Simulation summary

Compound; Space group; System; Functional; Remark; Result; measured
tungsten diselenide; P-6m2; +1.5% biaxial strain in the (0001) plane; r2SCAN+rVV10; -; calculated bandgap 1.10 eV; unstrained WSe2 (2H, P63/mmc): band gap 1.3 eV (time-resolved ARPES)
FeInNbRu; F-43m; -; HSE06; without LO-TO splitting; highest Γ-point phonon frequency 252 cm^-1; -
HfS2Se4Ta2; P3m1; +1.5% biaxial strain in the (0001) plane; rev-vdW-DF2; -; mean atomic volume 23.2 Å³ per atom; -
Co3GeSi; Cmcm; no spin; PBEsol; -; "DOS near E_F (about ±0.4 eV) 0.920 states/eV per atom; energy relative to the ferromagnetically initialized state 13.15 meV per Co atom"; -
MoRh2TaTi2; P4mm; -; PBEsol; -; bulk modulus B 184 GPa; -
Al3CoW2; R-3m; -; EAM (force field); doubtful: it relaxed to a cell whose proportions differ from the given one's by over 8%; "Hill-averaged shear modulus G_H 60.92 GPa; VRH-averaged elastic modulus E 164.3 GPa; single-crystal elastic constant C11 255.3 GPa; single-crystal elastic constant C12 139.9 GPa; single-crystal elastic constant C13 138.7 GPa; single-crystal elastic constant C33 287.9 GPa"; -
CdMgSe2; P4/mmm; -; AM05; -; "DOS near E_F (about ±0.2 eV) 0.154 states/eV per atom; avg. Fermi velocity v_F 3.293 10⁵ m/s"; -
C7H8N4O; P2_1; -; HSE06+D3(BJ); doubtful: it relaxed to a cell whose proportions differ from the given one's by over 8%; electron band mass 7.55 mₑ; -
Hf4Pd5In; P4/mmm; -; BLYP; -; DOS near E_F (about ±0.2 eV) 0.797 states/eV per atom; -
Cd3N4W; I-42m; -; r2SCAN; -; electron band mass 0.70 mₑ; -
Mo4Ti5; P-3m1; -1.2% biaxial strain in the (10-10) plane; PET-OMat-S (machine-learned potential); -; mean atomic volume 16.1 Å³ per atom; -
AsI2; P-1; -; rev-vdW-DF2; -; "Hill-averaged shear modulus G_H 7.22 GPa; VRH-averaged elastic modulus E 17.85 GPa; Poisson's ratio ν_H in the Hill approximation 0.235"; -